CsBSe3 [P21/c], (001) surface, 12.2 Å film by PET-OMat-S+D3(BJ) (machine-learned potential) => γ_surf 0.39 J/m2
Ge5Si2C [P3m1], (11-20) surface, 7.5 Å film by PBE => electron affinity χ 4.22 eV
sodium cadmium chloride (Na2CdCl4) [Pbam, orthorhombic], (010) facet, 5.9 Å film by HSE06@PBE => theoretical E_g (direct) 5.503 eV
As2Se3 [C2/m], sheet, 2 layers by HSE06@PBE => theoretical electronic band gap 1.23 eV; vs measured: bulk As2Se3 (amorphous): optical gap 1.8 eV (bulk glass)
tungsten manganese arsenide (WMnAs) [P4/nmm, tetragonal] by PBEsol => average DOS within approximately ±0.2 eV of the Fermi level 1.001 states/eV per atom
wurtzite cadmium(II) selenide [P63mc, hexagonal], (10-10) facet, 15.2 Å film by HSE06+D3(BJ) => ionization energy 6.25 eV; vs measured: CdSe (P63mc): ionisation energy 6.65 eV
3R-moly disulfide, 2D sheet, 5 layers by PBE+D3(BJ) => theoretical E_g (direct) 1.445 eV
nickel disilicide [Fm-3m, cubic], (111) facet, 12.4 Å film by PBEsol => γ_surf 1.20 J/m2
nickel copper silicide (NiCuSi) [F-43m, cubic], neutral missing Cu atom, 24-atom cell by vdW-DF => average DOS within approximately ±0.4 eV of the Fermi level 0.453 states/eV per atom
rock salt scandium(III) nitride, neutral missing Sc atom, 32-atom cell by r2SCAN => mean radial shift ⟨Δr⟩ of the defect's first neighbours (negative if inward) 0.128 Å, largest displacement of a host atom 0.128 Å
Bi2SSeTe [R3m, rhombohedral] by HSE06@PBE => theoretical electronic band gap 0.33 eV
germanium(IV) selenide [I-42d, tetragonal], (110) facet, 10.7 Å film by PBE => γ_surf 0.40 J/m2
tin germanide (Sn3Ge5) [P3m1, trigonal] by PBEsol => lattice parameter along the a axis 4.241 Å, c-axis lattice parameter 13.92 Å
tantalum(III) nitride [P-3m1, trigonal], C-on-N substitution, under -1.5% of biaxial strain in the (0001) plane, 1 in 18 by SevenNet-l3i5 (machine-learned potential) => substitutional energy 1.87 eV
tungsten titanium silicide (WTi3Si4) [Pmm2, orthorhombic], Sc-on-Ti substitution (site 1 of 3), 1 in 12 by LDA (remark: doubtful: it includes the strain energy of another functional's geometry) => substitutional energy 0.44 eV
tantalum tungsten sulfide (TaW3S8) [Pmm2, orthorhombic], In-on-W substitution (site 3 of 3), 1 in 6 by rev-vdW-DF2 => average DOS within approximately ±0.4 eV of the Fermi level 0.495 states/eV per atom
Sc2Ge2Te5 [P-3m1, trigonal], neutral Ge interstitial, 36-atom cell by rev-vdW-DF2 => largest displacement of a host atom 0.243 Å
Ni3Co3P2As4 [Cm, monoclinic], neutral Co antisite on the P site (next to 3 Co and 2 Ni), 24-atom cell by PBEsol => average DOS within approximately ±0.4 eV of the Fermi level 0.583 states/eV per atom, near-E_F spin polarization -19.59 %, total spin moment m_s of the cell 3.1 μ_B, highest spin magnetic moment among all atomic sites 1.723 μ_B
α-ZnP2 [P43212], (001) surface, 13.8 Å film by PBE (remark: doubtful: it includes the strain energy of another functional's geometry) => γ_surf 0.50 J/m2
europium sulphide [Fm-3m, cubic] by PBEsol => magnetic moment per atom 3.46 μ_B/atom; vs measured: saturation moment per atom 3.4 μB (powder, saturation magnetization extrapolated to 0 K)
TiSi [Cmmm], (100) surface, 7.2 Å film by SevenNet-l3i5 (machine-learned potential) => γ_surf 1.40 J/m2
BiSbSeS2, 2D sheet by LDA (remark: doubtful: it includes the strain energy of another functional's geometry) => E_mix (reference: BiSbS3 and BiSbSe3 sheets of the same type) -2.909 meV atom⁻¹
cadmium mercury zinc telluride (CdHgZnTe3) [Imm2, orthorhombic], (100) facet, 9.0 Å film by RPBE => theoretical E_g (direct) 1.481 eV
L12 PtFe3, (111) facet, 8.5 Å film by PBEsol => electron work function 5.03 eV